DFT results

| Crystal | Case | Functional | net magnetization [μB per atom] | measured |
|---|---|---|---|---|
| L10 CoPt | -2% strain applied along the [001] axis | LDA+SOC | 1.04 | unstrained CoPt (P4/mmm): net moment 1.2 μB/atom |